Task: estimate the HSE06+D3 result for CdIn4Sb4Se [Imm2, No. 44].
Answer: computed minimum direct energy gap 0.58 eV, bandgap calculated with spin–orbit coupling (SOC) 0.40 eV, density 5.85 g/cm³ and energy above the convex hull of competing phases 24 meV/atom

Measurements on Sb2Te3 (R-3m) find a density of 6.5 g/cm³ (300 K).
Task: estimate the HSE06+D3 result for Sb2Te3 [R-3m, No. 166].
Answer: computed minimum direct energy gap 0.20 eV, density 6.84 g/cm³ and energy above the convex hull of competing phases -34 meV/atom

Task: estimate the DFT-HSE06 result for Ba3Sn2P4 [P2_1/c, No. 14].
Answer: computed minimum direct energy gap 1.43 eV and bandgap calculated with spin–orbit coupling (SOC) 1.34 eV

In the lab, CuAlTe2 (I-42d) shows a band gap of 2.06 eV.
Q: What does DFT-HSE06 give for chalcopyrite CuAlTe2?
A: The computed minimum direct energy gap is 2.21 eV and the bandgap calculated with spin–orbit coupling (SOC) is 2.00 eV.

Task: estimate the DFT-r2SCAN result for Zn2Ge3O8 [P4332].
Answer: computed minimum direct energy gap 3.37 eV

Task: estimate the DFT-HSE06 result for ErSeBr [Pmmn, No. 59] (remark: 4f levels left out).
Answer: computed minimum direct energy gap 3.12 eV and bandgap calculated with spin–orbit coupling (SOC) 3.00 eV

Task: estimate the DFT-HSE06 result for NaSrHfNbO6 [F-43m, No. 216].
Answer: computed minimum direct energy gap 4.04 eV, bandgap calculated with spin–orbit coupling (SOC) 3.99 eV, density 6.06 g/cm³ and energy above the convex hull of competing phases 24 meV/atom

Q: What does DFT-HSE06 give for Mg2TeO5 [C2/c, No. 15]?
A: The computed minimum direct energy gap is 4.56 eV and the bandgap calculated with spin–orbit coupling (SOC) is 4.41 eV.